First-principles data

When RbKMgH₄ (I4mm) is calculated with HSE06, the calculated band gap is 4.38 eV.
We ran HSE06 on B₄AsP₃ (Cm) and found that its formation energy from the elements is -0.37 eV/atom.
When LaPtIn₃ (I4mm) (+1% isotropic strain within the (001) plane) is calculated with HSE06, the V/N is 25.1 Å^3/atom.
We ran PBEsol on Cd₂Sn₂As₂BiSb (C2) (+2.4% axial strain in the [100] direction) and found that its V/N is 31.8 Å^3/atom.
We ran AM05 on Y₃ScHf₄Ag₄ (Cm) (remark: doubtful: it includes the strain energy of another functional's geometry) and found that its mixing enthalpy with respect to Cmcm ScHfAg and Cmcm YHfAg is 7.494 meV per atom.
We ran HSE06+D3(BJ) on In₂Se₂S (Cm) and found that its effective mass of electrons is 0.14 mₑ.
When 1T-PdSe₂ (-2% axial strain in the [0001] direction) is calculated with r²SCAN, the calculated band gap is 0.00 eV. Measurements on unstrained PdSe2 (layered pentagonal, Pbca) find a band gap of 0.49 eV (300 K, photoconductor spectral response).
When Mg₃Sc₂ (R-3m) is calculated with r2SCAN+SOC, the formation energy from the elements is 0.02 eV/atom.